Calculated properties

## orthorhombic BiPSe4 (space group No. 63)
LAK results
computed electronic band gap: 0.89 eV

## tin selenide SnSe2, isolated sheet, strained +1% along both in-plane axes
LDA (VWN) results
computed electronic band gap: 0.69 eV

## cubic intermetallic SrMg (space group No. 221), at a pressure of 1 GPa
LDA results
computed electronic band gap: 0.00 eV

## cubic BaZrO3
GW (G₀W₀@PBE) results
computed electronic band gap: 4.51 eV
experiment: band gap 5.0 eV (perovskite, powder, optical spectroscopy)

## rhombohedral ytterbium lead selenide YbPbSe2 (space group No. 166)
TPSS results
remark: 4f levels left out
computed electronic band gap: 1.33 eV

## TiSi3O8 (space group P-4)
PBE0 results
computed electronic band gap: 6.88 eV

## indium gallium telluride In3GaTe4, isolated sheet, strained +1.5% along both in-plane axes
PBE results
computed electronic band gap: 1.05 eV

## wurtzite InSb (space group P63mc)
r2SCAN results
remark: doubtful: so small a gap may close between the k-points
computed electronic band gap: 0.05 eV
experiment: InSb (sphalerite, F-43m): band gap 0.17 eV (300 K, direct)

## orthorhombic Nb3TaCN3 (space group No. 25), keeping the Nb3VCN3 lattice
PBE results
computed electronic band gap: 0.00 eV

## rutile SnO2
LAK results
computed electronic band gap: 2.13 eV
experiment: band gap 3.7 eV (rutile)

## cubic cesium thallium bismuth fluoride Cs2TlBiF6 (space group No. 225)
PBE0 results
computed electronic band gap: 4.11 eV

## monoclinic RbKH4N2 (space group No. 6)
r2SCAN results
computed electronic band gap: 2.57 eV

## tetragonal Ga5AsSb4 (space group No. 119), ε_biax = +2% in the (110) plane
r2SCAN results
computed electronic band gap: 0.00 eV
experiment: unstrained GaAs0.2Sb0.8 (alloy, F-43m): band gap 0.68 eV (polycrystal, 300 K, optical)

## ZnSiS3, isolated sheet, keeping the CdSiS3 lattice
LDA results
computed electronic band gap: 0.00 eV

## rocksalt SrTe, +2% axial strain in the [111] direction
PBE0@PBE results
computed electronic band gap: 3.19 eV
experiment: unstrained SrTe (Fm-3m): smallest direct gap 3.6 eV (optical spectroscopy)

## In7AlN8 (space group P-42m)
SCAN results
computed electronic band gap: 0.25 eV

## TaGe2 (space group P6222)
LDA results
computed electronic band gap: 0.00 eV
experiment: band gap 0 eV (C40, a metal, no gap)

## 2H-LiNbS2, -3.6% axial strain in the [11-20] direction
GW (G₀W₀@PBE) results
computed electronic band gap: 1.10 eV

## W2Se3Te, isolated sheet, strained +1% along both in-plane axes
LDA+SOC results
computed electronic band gap: 1.00 eV

## hexagonal molybdenum nitride MoN (space group No. 194), -0.8% axial strain in the [11-20] direction
PBE results
computed electronic band gap: 0.00 eV
experiment: unstrained MoN (hexagonal, ordered, P63mc): band gap 0 eV (a metal, no gap)

## monoclinic tungsten molybdenum silicide WMoSi4 (space group No. 3), ε_biax = +3% in the (001) plane
revPBE results
computed electronic band gap: 0.00 eV

## cubic intermetallic YPtBi (space group No. 216), +0.8% axial strain in the [001] direction
PBEsol results
computed electronic band gap: 0.00 eV

## rhombohedral lead cadmium selenide PbCdSe2 (space group No. 160), at a pressure of 4 GPa
HSE06@PBE results
computed electronic band gap: 1.10 eV

## monoclinic strontium bismuth oxide SrBiO3 (space group No. 14), ε_biax = +3% in the (001) plane
HSE06@PBE results
computed electronic band gap: 1.02 eV